DFT results

## spinel CdIn$_{2}$S$_{4}$
r2SCANh results
calculated band gap: 2.39 eV
measured: band gap = 2.28 eV (300 K, indirect, absorption)

## triclinic Ag$_{2}$Mo$_{2}$O$_{7}$
r2SCAN+rVV10 results
lattice constant a: 6.074 Å
lattice constant b: 7.394 Å
lattice constant c: 7.632 Å
cell angle α: 111.53 degrees
cell angle β: 92.20 degrees
cell angle γ: 114.18 degrees
measured: a = 6.091, b = 7.459, c = 7.667 Å (single crystal, 150 K, single-crystal XRD, on the paper's own axes)

## Y3Sc2Al3O12 (space group Ia-3d)
revTPSS results
formation energy: -3.46 eV/atom

## X2 phase Y$_{2}$SiO$_{5}$
revPBE results
static dielectric constant: 12.6
measured: static permittivity = 10.21 (monoclinic, single crystal, along b, 6 K, multi-mode whispering gallery microwave resonator)

## B2 TlCl
r2SCAN+D3 results
remark: D3 may have made this false
formation energy: -1.21 eV/atom
measured: formation enthalpy = -1.058 eV/atom (298 K)

## rutile MnF2 (space group P42/mnm)
r2SCAN+D3 results
remark: D3 may have made this false
spin moment of Mn: 4.21 μB
measured: ordered moment = 5 μB (rutile, for Mn)

## α-CuSCN
optB86b-vdW results
lattice constant a: 6.575 Å
lattice constant b: 11.014 Å
lattice constant c: 7.125 Å
measured: a = 6.662, b = 10.994, c = 7.224 Å (diffraction, on the paper's own axes)

## B20 PtAl (space group P213)
PET-OMATPES (a learned potential that was trained on r2SCAN), at its own relaxed structure and not DFT's results
formation energy: -1.12 eV/atom
measured: formation enthalpy = -47.95 kcal/mol (298 K)